Al4PSb2As in Pmm2, #25, P = 8 GPa
functional: PBEsol
calculated Eg (direct): 0.443 eV

C, two-dimensional crystal, in-plane strain: +1.6%, biaxial
functional: SCAN
E_strain: 16.89 meV per atom
average in-plane stress σ2D (+ tensile, − compressive): 6.431 N/m

YTaO4 in P-4m2, #115, P = 6 GPa
functional: revTPSS
V/N: 11.1 Å³ per atom
observed: YTaO4 (P2/c) at ambient pressure: volume = 12.22 Å³/atom (diffraction)

TiSi2O6 in C222, #21
functional: PBE
remark: doubtful
average electron effective mass: 3.05 mₑ